Computed values

When TaS2 (P-3m1) is measured, the work function is 5.2 eV. We ran DFT (LDA) on an ultrathin sheet of 4Hb-TaS2 (P63/mmc) (2 monolayers) (remark: doubtful) and found that its work function φ is 6.19 eV.